Measurements on unstrained AlNaSi (P4/nmm) find a volume of 21.03 Å³/atom (diffraction). Within SevenNet-0 (machine-learned potential), AlNaSi (P4/nmm) (+1% equibiaxial strain in (001)) is found to have a mean atomic volume of 21 Å³/atom.
Within optB88-vdW, B2 RuAl (Pm-3m) (+1.6% biaxial strain in the (001) plane) is found to have a DOS near E_F (about ±0.2 eV) of 0.830 states/eV per atom, a mean Fermi velocity ⟨v_F⟩ of 5.307 10⁵ m/s, a direction-averaged Drude plasma frequency of 7.612 eV, an ω_p (basal plane) of 7.580 eV, an intraband plasma frequency ω_p (E ∥ c) of 7.675 eV and a mean ρ_0 × λ over crystal directions of 5.702 10⁻¹⁶ Ω m².
Within PET-MAD-S 1.6 (machine-learned potential), GaAlN2 (R-3m) (+0.8% uniaxial strain along [0001]) is found to have a total energy per atom referenced to zero strain of 1.019 meV atom⁻¹ and a tension-positive uniaxial stress of 4.694 GPa.
Within PBEsol, InCu2Y (Fm-3m) (at the lattice parameters of YAg2In) is found to have a DOS near E_F (about ±0.2 eV) of 0.410 states/eV per atom and a mean Fermi velocity ⟨v_F⟩ of 6.593 10⁵ m/s.
SnInAu (P4/nmm) was studied in rSCAN, where its DOS near E_F (about ±0.2 eV) equals 0.367 states/eV per atom.
D022 Al3V (+4.5% uniaxial strain parallel to [110]) was studied in r²SCAN+D3(BJ)-ATM, where its mean atomic volume equals 15 Å³/atom.
In experiments on Li2PtGa (F-43m), the volume is 13.97 Å³/atom (diffraction). Within PBEsol, Li2PtGa (F-43m) is found to have a mean atomic volume of 13 Å³/atom.
Within PBE, NiTi (Cmcm) (at the lattice parameters of ZrNi) is found to have a DOS near E_F (about ±0.2 eV) of 0.957 states/eV per atom and a mean Fermi velocity ⟨v_F⟩ of 2.127 10⁵ m/s.
In experiments on AgBr (Fm-3m), the bulk modulus is 40.7 GPa (298 K, adiabatic). bromargyrite (AgBr) was studied in PBEsol, where its B_0 equals 53 GPa.
Experiment gives Ag (Fm-3m) a shear modulus of 30.3 GPa (293 K, isotropic aggregate) and a Young's modulus of 82.7 GPa (293 K, isotropic aggregate). Within r²SCAN, 4H-Ag (P6_3/mmc) is found to have a DOS near E_F (about ±0.2 eV) of 0.265 states/eV per atom, a mean Fermi velocity ⟨v_F⟩ of 14.30 10⁵ m/s, a G_Hill of 29.91 GPa, a Young's modulus E in the Hill approximation of 81.82 GPa, a C11 of 145.9 GPa and a C12 of 89.81 GPa.
Measurements on unstrained WC (P-6m2) find a volume of 10.38 Å³/atom (diffraction). hexagonal WC (P-6m2) (+2.25% equibiaxial strain in (10-10)) was studied in PBE, where its mean atomic volume equals 11 Å³/atom.
GaTlPAs (R3m) was studied in PET-OMAD-S (machine-learned potential), where its formation enthalpy equals 0.0 eV per atom.